* ReMoS2Se2 in Pm: PBE+D3(BJ) cell volume per atom 18.2 A^3/atom
* Ge$_{2}$BiSb$_{3}$Te$_{8}$ in R3m, rhombohedral, (0001) biaxial strain, ε$_{∥}$ = +1%, ε$_{⊥}$ = 0: PET-MAD-S 1.6 (machine-learned potential) E$_{strain}$ 1.751 meV/atom, average in-plane stress (tensile positive) 0.909 GPa
* KGdRu$_{2}$S$_{6}$ in P4/mmm, tetragonal: PET-OMat-S (machine-learned potential) bulk elastic modulus 90 GPa
* PdGe$_{2}$ in I4/mcm, tetragonal: GGA-PBE (remark: doubtful: it includes the strain energy of another functional's geometry) heat of formation -0.16 eV per atom
* vanadium rhenium sulfide (VReS4), 2D slab, +3% uniaxial strain along a shortest lattice vector: GGA-PBE electron affinity 4.70 eV
* ScTaMo$_{2}$ in P2/m, monoclinic: PET-OMAD-S (machine-learned potential) (remark: without LO-TO splitting) highest Γ-point phonon frequency 264 cm^-1
* Cu$_{2}$InScO$_{4}$ in P$\bar{3}$m1, trigonal: GGA-PBE effective mass of electrons 0.48 m0
* TiRu in Pm-3m, on the lattice of ZrRu: r²SCAN density of states within about 0.2 eV of the Fermi energy 0.227 states/eV per atom, mean Fermi speed 5.994 10⁵ m/s, Voigt–Reuss–Hill shear modulus 69.24 GPa, Hill Young's modulus E$_{H}$ 166.7 GPa, C11 245.2 GPa, C12 18.08 GPa
* PbCdSe$_{2}$ in I4/mcm, tetragonal: GGA-PBE heat of formation -0.45 eV per atom
* TaMoC$_{2}$ in P$\bar{3}$m1, trigonal: GGA-PBE cell volume per atom 11.1 A^3/atom
* PbSi2N4 in P21/m: GGA-PBEsol (remark: without LO-TO splitting) highest Γ-point phonon frequency 995 cm^-1
* ordered Sn$_{0.75}$Ge$_{0.25}$O$_{2}$ in C2/m, monoclinic, -0.8% [010] uniaxial strain: rigid-ion Morse (force field) cell volume per atom 11.2 A^3/atom
* Na$_{6}$ZnSn$_{2}$ in C2/m, monoclinic: GGA-PBE cell volume per atom 28.6 A^3/atom [experiment: volume = 28.26 Å³/atom (293 K, diffraction)]
* WC-type NbN: GGA-PBE unit-cell edge length a 2.960 Å, lattice parameter c 2.881 Å, density 8.123 g/cc, average nearest-neighbor distance 2.235 Å, shortest Nb–X distance (X any atom) 2.235 Å [experiment: a = 2.95, c = 2.772 Å (WC type, N-deficient, NbN0.80-NbN0.90); NbN (fcc, Fm-3m): density = 8.47 g/cm³]
* MgGeN$_{2}$ in P3m1, trigonal: GGA-PBEsol cell volume per atom 12.0 A^3/atom
* LiNaO in P4/nmm, tetragonal, (001)-plane biaxial strain: -1.6%: MACE-MPA-0+D3(BJ) (machine-learned potential) cell volume per atom 9.6 A^3/atom
* AuAg2CuIn in R3m: r²SCAN cell volume per atom 17.4 A^3/atom
* RuNiGe$_{4}$ in R$\bar{3}$m, rhombohedral, (10$\bar{1}$0)-plane biaxial strain: -1%: GGA-PBEsol density of states within about 0.2 eV of the Fermi energy 0.476 states/eV per atom, E$_{strain}$ 1.601 meV/atom, average in-plane stress (tensile positive) -1.357 GPa
* LaSi$_{6}$ in Cmcm, orthorhombic: r2SCAN+D3(BJ) density of states within about 0.4 eV of the Fermi energy 0.388 states/eV per atom
* Zr$_{2}$W in Cmmm, orthorhombic: GGA-PBEsol density 10.49 g/cc, average nearest-neighbor distance 2.806 Å, unit-cell edge length a 3.296 Å, unit-cell parameter b 14.55 Å, lattice parameter c 4.838 Å, ⟨d$_{NN}$⟩ (Zr site, 14-fold coordination) 3.138 Å
* SiGe$_{2}$C in P$\bar{4}$m2, tetragonal: revPBE density of states within about 0.2 eV of the Fermi energy 0.062 states/eV per atom
* Mg$_{3}$Cu$_{3}$S$_{5}$Se in P3m1, trigonal: PET-OMat-S (machine-learned potential) C44 7.62 GPa, VRH Poisson's ratio 0.402, polycrystalline longitudinal sound velocity 4.884 km/s, polycrystalline transverse sound velocity 1.974 km/s, Θ$_{D}$ (elastic) 241.4 K
* 3R-WS$_{2}$ in R3m, rhombohedral, external pressure of 0.5 GPa: optB88-vdW cell volume per atom 18.2 A^3/atom [experiment: WS2 (R3m) at ambient pressure: volume = 17.74 Å³/atom (diffraction)]
* cubic ZrO$_{2}$: GW (G₀W₀@PBEsol) computed E$_{g}$ (direct) 5.253 eV [experiment: ZrO2 (monoclinic, P21/c): smallest direct gap = 5.3 eV (electron energy loss spectroscopy)]